How well do first-principles methods describe LiPO3 (P21/c)?

### Volume
| source | value | notes |
|---|---|---|
| r2SCAN | 11.87 Å³/atom | calculated |
| expt. | 11.91 Å³/atom | diffraction |